DFT results

In experiments on PtS (P42/mmc), a = 3.48, c = 6.11 Å (tetragonal, X-ray diffraction) and the density is 10.26 g/cm³ (cooperite). DFT (r2SCAN) gives PtS in P4<sub>2</sub>/mmc, no. 131 a cell length a of 3.496 angstrom, a cell parameter along the c axis of 6.111 angstrom, a crystal density of 10.10 g/cm³, an average nearest-neighbor distance of 2.322 angstrom, a shortest center-to-vertex distance in the Pt coordination polyhedron of 2.322 angstrom and a longest center-to-vertex distance in the Pt coordination polyhedron of 2.322 angstrom.

Measurements on Cr (bcc, Im-3m) at ambient pressure find a = 2.885 Å and a density of 7.1 g/cm³ (293 K). DFT (PBEsol) predicts that Cr in Im-3m, no. 229 (at 8 GPa) has a cell length a of 2.787 angstrom, a crystal density of 7.975 g/cm³, an average nearest-neighbor distance of 2.414 angstrom, a shortest center-to-vertex distance in the Cr coordination polyhedron of 2.414 angstrom, a longest center-to-vertex distance in the Cr coordination polyhedron of 2.414 angstrom and a relative volume change of -2.639 %.

Experimentally, Pt2Ba (Fd-3m) has a = 7.904 Å (MgCu2 type). DFT (PBEsol) predicts that Pt<sub>2</sub>Ba in Fd-3m, no. 227 has a cell length a of 7.892 angstrom, a crystal density of 14.26 g/cm³ and an average nearest-neighbor distance of 2.951 angstrom.

Experimentally, unstrained NiSb (breithauptite, P63/mmc) has a density of 8.23 g/cm³ (specific gravity). Experimentally, unstrained NiSb (breithauptite, niccolite type, P63/mmc) has a = 3.942, c = 5.155 Å (298 K, X-ray diffraction). DFT (PBEsol) gives hexagonal NiSb (+3% uniaxial strain along [0001]) a cell length a of 3.882 angstrom, a cell parameter along the c axis of 5.224 angstrom, a crystal density of 8.792 g/cm³, an average nearest-neighbor distance of 2.594 angstrom, a shortest center-to-vertex distance in the Sb coordination polyhedron of 2.594 angstrom and a longest center-to-vertex distance in the Sb coordination polyhedron of 2.594 angstrom.

When NbSiAs (P4/nmm) is measured, a = 3.491, c = 7.899 Å (diffraction). DFT (r2SCAN) predicts that NbSiAs in P4/nmm, no. 129 has a cell length a of 3.503 angstrom, a cell parameter along the c axis of 7.920 angstrom, a crystal density of 6.694 g/cm³ and an average nearest-neighbor distance of 2.612 angstrom.

Experimentally, In2Au (Fm-3m) has a = 6.502 Å (fluorite) and a density of 10.3 g/cm³. DFT (PBEsol) predicts that blue gold (In<sub>2</sub>Au) has a cell length a of 6.544 angstrom, a crystal density of 10.11 g/cm³, an average nearest-neighbor distance of 2.834 angstrom, a shortest center-to-vertex distance in the In coordination polyhedron of 2.834 angstrom and a longest center-to-vertex distance in the In coordination polyhedron of 2.834 angstrom.

Experiment gives BiTlS2 (R-3m) a = 4.1, c = 21.9 Å (x-ray diffraction). DFT (PBEsol) gives BiTlS<sub>2</sub> in R-3m, no. 166 a cell length a of 4.084 angstrom, a cell parameter along the c axis of 21.70 angstrom, a crystal density of 7.590 g/cm³ and an average nearest-neighbor distance of 2.904 angstrom.

In experiments on HgSe (sphalerite, F-43m) at ambient pressure, the density is 8.25 g/cm³. In experiments on HgSe (zinc blende, F-43m) at ambient pressure, a = 6.074 Å. DFT (r2SCAN) gives zinc-blende HgSe (at 4 GPa) a cell length a of 6.055 angstrom, a crystal density of 8.365 g/cm³, an average nearest-neighbor distance of 2.622 angstrom, a shortest center-to-vertex distance in the Hg coordination polyhedron of 2.622 angstrom, a longest center-to-vertex distance in the Hg coordination polyhedron of 2.622 angstrom and a relative volume change of -6.536 %.

DFT (PBEsol) predicts that CuAu-ordered GaAlN2 in P-4m2 (+0.5% biaxial strain in the (001) plane) has a cell length a of 3.159 angstrom, a cell parameter along the c axis of 4.400 angstrom, a crystal density of 4.717 g/cm³, an average nearest-neighbor distance of 1.912 angstrom, a shortest center-to-vertex distance in the Ga coordination polyhedron of 1.952 angstrom and a longest center-to-vertex distance in the Ga coordination polyhedron of 1.952 angstrom.

DFT (r2SCAN) predicts that Ti<sub>2</sub>ZrHfN<sub>4</sub> in P4mm, no. 99 has a cell length a of 3.130 angstrom, a cell parameter along the c axis of 8.822 angstrom, a crystal density of 8.097 g/cm³ and an average nearest-neighbor distance of 2.117 angstrom.

DFT (PBEsol) gives Cd<sub>2</sub>MgTe<sub>3</sub> in I-4m2, no. 119 a cell length a of 4.593 angstrom, a cell parameter along the c axis of 19.31 angstrom, a crystal density of 5.152 g/cm³ and an average nearest-neighbor distance of 2.799 angstrom.

Experimentally, RuTi (Pm-3m) has a = 3.06 Å. DFT (r2SCAN) predicts that B2 RuTi in Pm-3m has a cell length a of 3.069 angstrom, a crystal density of 8.553 g/cm³, an average nearest-neighbor distance of 2.658 angstrom and an avg. distance from Ti to its 8 NNs of 2.658 angstrom.

When unstrained PdK2C2 (P-3m1) is measured, a = 5.076 Å (4 K, neutron powder diffraction). DFT (PBEsol) predicts that PdK<sub>2</sub>C<sub>2</sub> in P-3m1, no. 164 (+0.5% uniaxial strain along [0001]) has a cell length a of 5.087 angstrom, a cell parameter along the c axis of 5.251 angstrom, a crystal density of 2.944 g/cm³, an average nearest-neighbor distance of 2.100 angstrom, a shortest center-to-vertex distance in the Pd coordination polyhedron of 1.989 angstrom and a longest center-to-vertex distance in the Pd coordination polyhedron of 1.989 angstrom.

As measured, unstrained AlAs (F-43m) has a density of 3.7 g/cm³. As measured, unstrained AlAs (zincblende, F-43m) has a = 5.661 Å (298 K). DFT (PBEsol) gives AlAs (-1% biaxial strain in the (111) plane) a cell length a of 5.654 angstrom, a crystal density of 3.746 g/cm³, an average nearest-neighbor distance of 2.445 angstrom, a shortest center-to-vertex distance in the As coordination polyhedron of 2.445 angstrom, a longest center-to-vertex distance in the As coordination polyhedron of 2.458 angstrom and an ε<sub>⊥</sub> (normal to the (111) plane) of 0.550 %.

Experiment gives Pb3La (Pm-3m) a = 4.89 Å (L1_2). DFT (PBEsol) gives Pb<sub>3</sub>La in Pm-3m, no. 221 a cell length a of 4.881 angstrom, a crystal density of 10.86 g/cm³, an average nearest-neighbor distance of 3.451 angstrom and an avg. distance from Pb to its 12 NNs of 3.451 angstrom.

In experiments on PdTe (P63/mmc), a = 4.152, c = 5.671 Å (NiAs-type hexagonal, powder X-ray diffraction) and the density is 9.18 g/cm³ (kotulskite, nickeline type). DFT (PBEsol) gives NiAs-type PdTe a cell length a of 4.159 angstrom, a cell parameter along the c axis of 5.613 angstrom, a crystal density of 9.242 g/cm³, an average nearest-neighbor distance of 2.781 angstrom, a shortest center-to-vertex distance in the Te coordination polyhedron of 2.781 angstrom and a longest center-to-vertex distance in the Te coordination polyhedron of 2.781 angstrom.

DFT (PBEsol) predicts that InAg<sub>2</sub>Au in P3m1, no. 156 has a cell length a of 2.993 angstrom, a cell parameter along the c axis of 9.341 angstrom, a crystal density of 12.08 g/cm³ and an average nearest-neighbor distance of 2.879 angstrom.

Experiment gives Ti2CS (P63/mmc) a = 3.209, c = 11.21 Å (Ti4C2S2 type, 298 K) and a density of 4.62 g/cm³ (theoretical density from lattice parameters). DFT (PBEsol) gives H-phase Ti<sub>2</sub>CS a cell length a of 3.166 angstrom, a cell parameter along the c axis of 11.14 angstrom, a crystal density of 4.801 g/cm³ and an average nearest-neighbor distance of 2.224 angstrom.

DFT (PBEsol) gives Ge<sub>2</sub>Si in I4<sub>1</sub>/amd, no. 141 (+1% biaxial strain in the (001) plane) a cell length a of 4.002 angstrom, a cell parameter along the c axis of 16.63 angstrom, a crystal density of 4.324 g/cm³, an average nearest-neighbor distance of 2.420 angstrom, a shortest center-to-vertex distance in the Ge coordination polyhedron of 2.420 angstrom and a longest center-to-vertex distance in the Ge coordination polyhedron of 2.461 angstrom.

Experimentally, unstrained BP (cubic, F-43m) has a density of 2.97 g/cm³. Experimentally, unstrained BP (zinc blende, F-43m) has a = 4.537 Å. DFT (PBEsol) gives cubic BP (-4.5% biaxial strain in the (111) plane) a cell length a of 4.405 angstrom, a crystal density of 3.254 g/cm³, an average nearest-neighbor distance of 1.894 angstrom, a shortest center-to-vertex distance in the P coordination polyhedron of 1.894 angstrom, a longest center-to-vertex distance in the P coordination polyhedron of 1.948 angstrom and an ε<sub>⊥</sub> (normal to the (111) plane) of 1.085 %.

Measurements on unstrained CdCO3 (calcite type (otavite), R-3c) find a = 4.92, c = 16.298 Å (299 K, X-ray diffraction). Measurements on unstrained CdCO3 (otavite, R-3c) find a density of 5 g/cm³. DFT (PBEsol) predicts that otavite (CdCO3) in R-3c (+1.5% uniaxial strain along [0001]) has a cell length a of 4.931 angstrom, a cell parameter along the c axis of 16.46 angstrom, a crystal density of 4.955 g/cm³, an average nearest-neighbor distance of 1.493 angstrom, a shortest center-to-vertex distance in the Cd coordination polyhedron of 2.299 angstrom and a longest center-to-vertex distance in the Cd coordination polyhedron of 2.299 angstrom.

In experiments on Rh (Fm-3m), a = 3.804 Å (cF4) and the density is 12.44 g/cm³ (at STP). DFT (r2SCAN) predicts that Rh has a cell length a of 3.805 angstrom, a crystal density of 12.41 g/cm³, an average nearest-neighbor distance of 2.690 angstrom and an avg. distance from Rh to its 12 NNs of 2.690 angstrom.

When unstrained Sb (A7, R-3m) is measured, the density is 6.62 g/cm³. When unstrained Sb (trigonal, R-3m) is measured, a = 4.307, c = 11.273 Å. DFT (PBEsol) gives rhombohedral Sb in R-3m (+2% biaxial strain in the (0001) plane) a cell length a of 4.406 angstrom, a cell parameter along the c axis of 10.84 angstrom, a crystal density of 6.658 g/cm³, an average nearest-neighbor distance of 2.950 angstrom, a shortest center-to-vertex distance in the Sb coordination polyhedron of 2.950 angstrom and a longest center-to-vertex distance in the Sb coordination polyhedron of 2.950 angstrom.

Experimentally, Ca (Fm-3m) at ambient pressure has a = 5.58 Å. Experimentally, Ca (fcc, Fm-3m) at ambient pressure has a density of 1.53 g/cm³ (293 K). DFT (PBEsol) predicts that fcc Ca in Fm-3m (at 0.5 GPa) has a cell length a of 5.406 angstrom, a crystal density of 1.685 g/cm³, an average nearest-neighbor distance of 3.823 angstrom, a shortest center-to-vertex distance in the Ca coordination polyhedron of 3.823 angstrom, a longest center-to-vertex distance in the Ca coordination polyhedron of 3.823 angstrom and a relative volume change of -2.628 %.

In experiments on unstrained NaNCO (F5_1 type, R3m), the density is 1.937 g/cm³. In experiments on unstrained NaNCO (R3m), a = 3.576, c = 15.1 Å. DFT (r2SCAN) gives NaNCO in R3m, no. 160 (+1% biaxial strain in the (0001) plane) a cell length a of 3.597 angstrom, a cell parameter along the c axis of 15.00 angstrom, a crystal density of 1.927 g/cm³, an average nearest-neighbor distance of 1.506 angstrom, a shortest center-to-vertex distance in the N coordination polyhedron of 1.186 angstrom and a longest center-to-vertex distance in the N coordination polyhedron of 1.186 angstrom.

Experiment gives CaCsF3 (perovskite, Pm-3m) at ambient pressure a = 4.522 Å (cubic or pseudocubic cell). DFT (PBEsol) gives cubic perovskite CaCsF<sub>3</sub> in Pm-3m, no. 221 (at 4 GPa) a cell length a of 4.402 angstrom, a crystal density of 4.477 g/cm³, an average nearest-neighbor distance of 2.383 angstrom, a shortest center-to-vertex distance in the Ca coordination polyhedron of 2.201 angstrom, a longest center-to-vertex distance in the Ca coordination polyhedron of 2.201 angstrom and a relative volume change of -6.168 %.

DFT (PBEsol) gives Al<sub>2</sub>AsSb in P-4m2, no. 115 (at 2 GPa) a cell length a of 4.147 angstrom, a cell parameter along the c axis of 5.866 angstrom, a crystal density of 4.125 g/cm³, an average nearest-neighbor distance of 2.508 angstrom, a shortest center-to-vertex distance in the Al coordination polyhedron of 2.475 angstrom and a longest center-to-vertex distance in the Al coordination polyhedron of 2.608 angstrom.

Experiment gives CdTe (F-43m) a = 6.48 Å (zincblende, 300 K) and a density of 5.849 g/cm³. DFT (PBEsol) predicts that CdTe has a cell length a of 6.493 angstrom, a crystal density of 5.825 g/cm³, an average nearest-neighbor distance of 2.811 angstrom and an avg. distance from Te to its 4 NNs of 2.811 angstrom.

Measurements on NaCl (Fm-3m) find a = 5.628 Å (rock salt, native rock salt, trace KCl) and a density of 2.17 g/cm³ (halite, from specific gravity). DFT (r2SCAN) gives NaCl a cell length a of 5.584 angstrom, a crystal density of 2.229 g/cm³, an average nearest-neighbor distance of 2.792 angstrom and an avg. distance from Na to its 6 NNs of 2.792 angstrom.

DFT (r2SCAN) gives GaBAsSb in R3m (+1.6% biaxial strain in the (0001) plane) a cell length a of 3.918 angstrom, a cell parameter along the c axis of 19.03 angstrom, a crystal density of 5.460 g/cm³, an average nearest-neighbor distance of 2.243 angstrom, a shortest center-to-vertex distance in the As coordination polyhedron of 2.084 angstrom and a longest center-to-vertex distance in the As coordination polyhedron of 2.084 angstrom.

In the lab, unstrained ZnCu (zhanghengite, Pm-3m) shows a density of 8.32 g/cm³ (calculated from X-ray cell). In the lab, unstrained ZnCu (β', B2, Pm-3m) shows a = 2.94 Å (phase below 450 °C). DFT (PBEsol) gives B2 ZnCu (-1% biaxial strain in the (111) plane) a cell length a of 2.895 angstrom, a crystal density of 8.822 g/cm³, an average nearest-neighbor distance of 2.498 angstrom, a shortest center-to-vertex distance in the Cu coordination polyhedron of 2.498 angstrom, a longest center-to-vertex distance in the Cu coordination polyhedron of 2.535 angstrom and an ε<sub>⊥</sub> (normal to the (111) plane) of 0.644 %.

DFT (PBEsol) gives Al<sub>2</sub>GaP<sub>2</sub>As in P3m1, no. 156 (+2% biaxial strain in the (0001) plane) a cell length a of 3.990 angstrom, a cell parameter along the c axis of 9.481 angstrom, a crystal density of 3.311 g/cm³, an average nearest-neighbor distance of 2.391 angstrom, a shortest center-to-vertex distance in the Al coordination polyhedron of 2.368 angstrom and a longest center-to-vertex distance in the Al coordination polyhedron of 2.448 angstrom.